[DD-RSH-CAM] MgZnO2 (I-42d), under +0.75% of biaxial strain in the (001) plane: calculated largest gap near EF = 5.309 eV, calculated HOMO-LUMO gap = 5.309 eV; vs expt.: MgZnO2 (alloy, P63mc): band gap 4.5 eV (film)
[r2SCAN] K2CdN12 (C2/m), neutral N vacancy (site 4 of 6), 45-atom cell: calculated largest gap near EF = 2.525 eV, calculated HOMO-LUMO gap = 0.692 eV
[HSE06] TlMnAlF6 (thallium manganese aluminum fluoride) (P312, trigonal), S-on-F substitution, 1 in 18: calculated largest gap near EF = 2.466 eV, calculated HOMO-LUMO gap = 1.823 eV, net spin magnetization integrated over the cell = 14 μB, maximum atom-resolved spin moment = 4.465 μB
[r²SCAN0] Zn5SSe2Te2 (Cm, monoclinic), neutral native Te interstitial, 30-atom cell: calculated largest gap near EF = 3.028 eV, calculated HOMO-LUMO gap = 3.028 eV
[HSE06] SrCaZnAs2 (strontium calcium zinc arsenide) (Cmc21, orthorhombic), Si-on-As substitution (6-fold site), 1 in 12: calculated largest gap near EF = 1.045 eV, calculated HOMO-LUMO gap = 0.000 eV
[PBEsol] Li2TlAsS4 (I-42m, tetragonal), Pb-on-Li substitution, 1 in 8: calculated largest gap near EF = 1.037 eV, calculated HOMO-LUMO gap = 0.000 eV
[HSE06] Ga5Al3P8 (gallium aluminum phosphide) (Pm, monoclinic), neutral Al vacancy (site 1 of 3), 32-atom cell: calculated largest gap near EF = 1.197 eV
[HSE06] 2H-copper aluminum oxide (P63/mmc, hexagonal): calculated largest gap near EF = 3.518 eV, calculated HOMO-LUMO gap = 3.518 eV
[BLYP+D3] Lu2GeSiO7 (Cm, monoclinic), neutral Cu interstitial, 33-atom cell (remark: doubtful): calculated largest gap near EF = 1.478 eV
[HSE06] SrNi2As2O8 (R-3, rhombohedral), neutral Ni vacancy, 52-atom cell: calculated largest gap near EF = 3.496 eV, calculated HOMO-LUMO gap = 0.147 eV, net spin magnetization integrated over the cell = 12 μB, maximum atom-resolved spin moment = 1.731 μB
[HSE06] Zr3GeO8 (I-42m, tetragonal), Ti-on-Zr substitution (4-fold site), 1 in 6: calculated largest gap near EF = 4.883 eV, calculated HOMO-LUMO gap = 4.883 eV
[CAM-B3LYP] YSc2AlN4 (yttrium scandium aluminum nitride) (R-3m, rhombohedral): calculated largest gap near EF = 4.008 eV, calculated HOMO-LUMO gap = 4.008 eV
[GW (G₀W₀@r²SCAN)] HfWO5 (Cc), Nb substituting for W, 1 in 4: calculated largest gap near EF = 2.481 eV, calculated HOMO-LUMO gap = 1.531 eV
[TM] GaAl3B4CN7 (P1, triclinic), far pair (remark: doubtful: the cells may differ in a second way, such as a distortion that only some of them made, so their differences needn't come from the stated change): calculated largest gap near EF = 2.049 eV, calculated HOMO-LUMO gap = 0.000 eV
[LDA] CdC4N2H4Cl2 (C2/m): calculated largest gap near EF = 2.216 eV, calculated HOMO-LUMO gap = 2.216 eV
[HSE06] Bi2InO4F (C2/m, monoclinic): calculated largest gap near EF = 3.462 eV, calculated HOMO-LUMO gap = 3.462 eV
[revPBE0] Ba2BiTaO6 (barium bismuth tantalum oxide) (R-3, rhombohedral), As-on-Bi substitution, 1 in 7 (remark: doubtful: the cell isn't fully relaxed): calculated largest gap near EF = 4.789 eV, calculated HOMO-LUMO gap = 4.789 eV; vs expt.: Ba2BiTaO6 (R-3): band gap 3.2 eV (film, 40 nm, optical absorption)
[HSE06] chalcopyrite copper gallium sulfide: calculated largest gap near EF = 2.183 eV, calculated HOMO-LUMO gap = 2.183 eV; vs expt.: band gap 2.33 eV
[HSE06] In5P2AsSb2 (F222, orthorhombic): calculated largest gap near EF = 0.347 eV, calculated HOMO-LUMO gap = 0.347 eV
[HISS] Zn8S7Se (P-4m2), Cd substituting for Zn (site 2 of 4), 6.25% Cd: calculated largest gap near EF = 3.504 eV, calculated HOMO-LUMO gap = 3.504 eV
[DSH] Sr2SiS4 (Ama2, orthorhombic), neutral Li interstitial, 28-atom cell: calculated largest gap near EF = 3.529 eV, calculated HOMO-LUMO gap = 1.325 eV, net spin magnetization integrated over the cell = 1 μB, maximum atom-resolved spin moment = 0.064 μB; vs expt.: Sr2SiS4 (P21/m): optical gap 4.35 eV (roughly, the onset of absorption, at an unstated temperature, by diffuse reflectance, on a powder)
[PBEsol+SOC] US2O9 (P-1, triclinic), N-on-O substitution (site 2 of 9), 5.56% N: calculated largest gap near EF = 0.898 eV, calculated HOMO-LUMO gap = 0.739 eV
[HSE06+D3(BJ)] 3R-molybdenum disulfide, Sb-on-S substitution (site 2 of 2), 1 in 32: calculated largest gap near EF = 1.152 eV, calculated HOMO-LUMO gap = 0.000 eV
[HSEsol] ZrO2 (P42/nmc): calculated largest gap near EF = 5.674 eV, calculated HOMO-LUMO gap = 5.674 eV; vs expt.: band gap 5.8 eV (tetragonal)